formula & space group & case & theory & remark & result & measured \\
\hline
rhombohedral intermetallic MoAu$_3$ & R$\bar{3}$m & - & MACE-MPA-0 (machine-learned potential) & - & shear modulus (Hill average) 23.33 GPa; Young's modulus (Hill average) 66.53 GPa; elastic constant C11 197.9 GPa; elastic constant C12 160.6 GPa; elastic constant C13 109.4 GPa; elastic constant C33 199.9 GPa & - \\
tetragonal intermetallic LaPd$_6$Bi & P4/mmm & - & SCAN & doubtful: it includes the strain energy of another functional's geometry & formation energy -0.49 eV/atom & - \\
Au3Sn & Pmmn & - & BEEF-vdW & - & density of states within about 0.2 eV of the Fermi level 0.251 states/eV per atom & - \\
hexagonal germanium selenide & P6$_3$/mmc & under biaxial strain of -1.2% in the (10$\bar{1}$0) plane & HSE06 hybrid DFT & - & volume 22.2 Å³/atom & unstrained GeSe (Pnma): volume 22.57 Å³/atom (diffraction) \\